Calculated properties

Within r2SCAN+rVV10, tetragonal Cu4TiSe4 (space group #121) is found to have an enthalpy of formation of -0.56 eV per atom.

Within r2SCAN, hexagonal LiPt3 (space group #194) is found to have an enthalpy of formation of -0.39 eV per atom.

orthorhombic ScNiSi (space group #62) was studied in PBE, where its enthalpy of formation equals -0.89 eV per atom.

Within r2SCAN, Ti3Pd (space group Pm-3n) is found to have an enthalpy of formation of -0.34 eV per atom.

monoclinic praseodymium diphosphide (space group #14) was studied in PBE, where its enthalpy of formation equals -1.04 eV per atom.

Within r2SCAN+U, monoclinic MgCoSi2O6 (space group #15) is found to have an enthalpy of formation of -2.77 eV per atom.

tetragonal Li2Ta3Os2Al (space group #122) (no spin) was studied in PBE, where its enthalpy of formation equals -0.26 eV per atom.

Within PBE, tetragonal Y2Ti5AlGe2 (space group #139) is found to have an enthalpy of formation of -0.52 eV per atom.

tetragonal lanthanum oxysulfide (space group #139) was studied in PBE, where its enthalpy of formation equals -3.07 eV per atom. Experimentally, La2O2S (P-3m1) has a formation enthalpy of -1724 kJ/mol (powder, average of compiled experimental values).

orthorhombic GaCrSe3 (space group #62) was studied in PBE, where its enthalpy of formation equals -0.58 eV per atom.

Within r2SCAN+rVV10, BaCu2TiS4 (space group P2) is found to have an enthalpy of formation of -1.35 eV per atom.

Within r2SCAN, tetragonal titanium(III) oxyfluoride (space group #123) is found to have an enthalpy of formation of -3.38 eV per atom.